Computed values

NaFe2SbO6 (space group Pbcm) by r2SCAN+U => calculated energy band gap 2.24 eV
WRe4OsC3 (space group P6_3mc) by r2SCAN meta-GGA => mean atomic volume 11.6 A^3/atom
PNO5 (space group P2_1/m) by r2SCAN+rVV10 => mean atomic volume 11.3 A^3/atom
BaCoInO4 (space group P2_1) by r2SCAN+U => mean atomic volume 14.2 A^3/atom
CoPt4Al3 (space group I4/mmm) by r2SCAN meta-GGA => ρ_calc 13.60 g/cm^3, ΔE vs. competing phases 61 meV per atom, crystal binding energy relative to isolated atoms 5.61 eV per atom, Fermi-level density of states 0.26 per eV per atom
Li6Mn2ON2S (space group Pc), (10-1) surface by r2SCAN meta-GGA (remark: may be polar) => surface energy per unit area 0.97 J/m²
Nb8Mn12Be3Zn(201) surface (space group P2/m), treated as non-magnetic by DFT (PBEsol) => surface energy per unit area 3.22 J/m²
MoRu2Cu (space group Cmcm) by r2SCAN meta-GGA => E_form 0.09 eV per atom
ZnMn2WO6 (space group R3) by r2SCAN+U+rVV10 => calculated energy band gap 2.16 eV
PtInSi2 (space group P2_1/c) by r2SCAN meta-GGA => mean atomic volume 18.3 A^3/atom
MnPt2 (space group P4/mmm), (110) surface by r2SCAN meta-GGA => E_vac − E_F 4.91 eV
Nb2V10Au3Hg(201) surface (space group Pmmm) by DFT (PBEsol) => surface energy per unit area 2.30 J/m²
Zn7FeScO10 (space group Pm) by r2SCAN+U => largest local moment 3.79 Bohr magnetons, μ_0M 0.00 T, energy of the lowest non-ferromagnetic order relative to the ferromagnetic state -141 meV per magnetic atom
PtAuZnGa3 (space group P4/nmm) by r2SCAN meta-GGA => ρ_calc 10.30 g/cm^3, ΔE vs. competing phases 8 meV per atom, crystal binding energy relative to isolated atoms 3.58 eV per atom, Fermi-level density of states 0.33 per eV per atom
LaZrO2 (space group P2/c) by r2SCAN meta-GGA => mean atomic volume 17.9 A^3/atom
W3Co2Al (space group Fd-3m) by r2SCAN meta-GGA => mean atomic volume 13.6 A^3/atom
MnNiAl2 (space group P4/mmm) by r2SCAN meta-GGA => net magnetization 0.71 μB/atom [experimental value: Ni0.5Mn0.5Al (alloy, Pm-3m): saturation moment per atom = 0.385 μB (4 K, vibrating sample magnetometry)]
NbNi3Se5 (space group Cm) by r2SCAN+rVV10 => mean atomic volume 18.3 A^3/atom
TlYbZnCl7 (space group P-1) by r2SCAN meta-GGA => E_form -1.63 eV per atom
YFeScCrN4 (space group C2/m) by r2SCAN meta-GGA => mean atomic volume 10.9 A^3/atom
Ni2Zr(CN2)N2 (space group R-3m) by r2SCAN+rVV10 => net magnetization 0.00 μB/atom
Zn2Al2O5 (space group Pmc2_1) by r2SCAN meta-GGA => E_form -2.54 eV per atom
MgCoSb2 (space group P-3m1) by r2SCAN+rVV10 => net magnetization 0.00 μB/atom
SrBeO2 (space group I-42d) by r2SCAN meta-GGA => ρ_calc 4.75 g/cm^3, ΔE vs. competing phases 179 meV per atom, crystal binding energy relative to isolated atoms 5.62 eV per atom
Fe2AlSi4 (space group Fmm2) by r2SCAN meta-GGA => largest local moment 0.79 Bohr magnetons, μ_0M 0.00 T, abs((N_↑ − N_↓)/(N_↑ + N_↓)) at E_F 0.00 %, energy of the lowest non-ferromagnetic order relative to the ferromagnetic state -7.3 meV per magnetic atom
SiB2O5 (space group P2_1) by r2SCAN+rVV10 => shear modulus of elasticity 26 GPa, Young's modulus 60 GPa
GeS2 (space group C2/c) by DD-r2SCANH with spin-orbit coupling => calculated energy band gap 3.00 eV [experimental value: GeS2 (amorphous): optical gap = 3.07 eV]
Pd2Cu2H (space group Cmce) by r2SCAN meta-GGA => net magnetization 0.00 μB/atom
MgHfMn2 (space group P1) by r2SCAN meta-GGA => largest local moment 3.65 Bohr magnetons, μ_0M 0.00 T, abs((N_↑ − N_↓)/(N_↑ + N_↓)) at E_F 0.00 %, energy of the lowest non-ferromagnetic order relative to the ferromagnetic state -160 meV per magnetic atom
Ga3Br5 (space group C2/m) by r2SCAN+rVV10 => ρ_calc 4.13 g/cm^3, ΔE vs. competing phases 18 meV per atom, crystal binding energy relative to isolated atoms 2.83 eV per atom
BiNbO4 (space group Cmc2_1) by r2SCAN meta-GGA => calculated energy band gap 3.00 eV [experimental value: BiNbO4 (Pnna): optical gap = 3.08 eV (at an unstated temperature, by diffuse reflectance, on a polycrystal)]
Ba2HfNb4O9 (space group P4/mmm) by r2SCAN meta-GGA => ρ_calc 7.40 g/cm^3, ΔE vs. competing phases 1 meV per atom, crystal binding energy relative to isolated atoms 6.83 eV per atom, Fermi-level density of states 0.16 per eV per atom